First-principles data

| formula | space group | method | calculated band gap [eV] | experiment |
|---|---|---|---|---|
| Ge1 Ru2 Ti1 | Fm3̄m | r²SCAN | 0.07 | - |
| Al3 Cu1 P2 Se2 | P4̄m2 | HSE | 1.90 | - |
| In1 Rb1 Te1 | Cmcm | r²SCAN | 0.00 | - |
| O5 Te1 Zn2 | Cmcm | evGW0 | 4.09 | - |
| I3 La3 Si1 | I4₁32 | r²SCAN+rVV10 | 0.00 | - |
| F6 Mn1 Pb1 | Fm3̄m | r²SCAN | 3.16 | - |
| ordered ZnGeSb₁.₅P₀.₅ | C2 | G0W0 with spin-orbit coupling | 0.63 | - |
| rock-salt ZnS | Fm-3m | r²SCAN | 0.13 | ZnS (F-43m): band gap 3.7 eV (295 K, optical transmission) |